Computed values

According to PBEsol, VS (P-6m2) (on the lattice of TiS) has a resistivity ρ at 300 K of 22.9 micro-ohm cm.
According to r²SCAN, Cu3Ag (I4/mmm) (on the lattice of Pd3Ag) has a resistivity ρ at 300 K of 6.2 micro-ohm cm.
According to PBEsol, CuAl (Cmme) has a resistivity ρ at 300 K of 7.3 micro-ohm cm. Measurements on CuAl (C2/m) find a resistivity of 8.7 μΩ cm (295 K).
According to r²SCAN, Mg3Cu3In (R-3m) has a resistivity ρ at 300 K of 8.3 micro-ohm cm.
At the PBEsol level, IrCd2 (Fm-3m) shows a resistivity ρ at 300 K of 6.1 micro-ohm cm.
At the PBEsol level, Nb6RuSn (Pm-3) shows a resistivity ρ at 300 K of 69.8 micro-ohm cm.
At the PBEsol level, Y4CSeS2 (P2/m) shows a resistivity ρ at 300 K of 29.3 micro-ohm cm.
At the PBEsol level, Nb3Ta2Mo2 (R-3m) shows a resistivity ρ at 300 K of 12.9 micro-ohm cm.
According to r²SCAN, Ti2MoAl (P4/mmm) has a resistivity ρ at 300 K of 27.4 micro-ohm cm.
According to PBEsol, HfW2MoSi4 (Pm) has a resistivity ρ at 300 K of 75.8 micro-ohm cm.
According to PBEsol, Ir2CuZn4 (Cmmm) has a resistivity ρ at 300 K of 6.4 micro-ohm cm.
According to r²SCAN, YNi2Ga (R-3m) has a resistivity ρ at 300 K of 13.7 micro-ohm cm.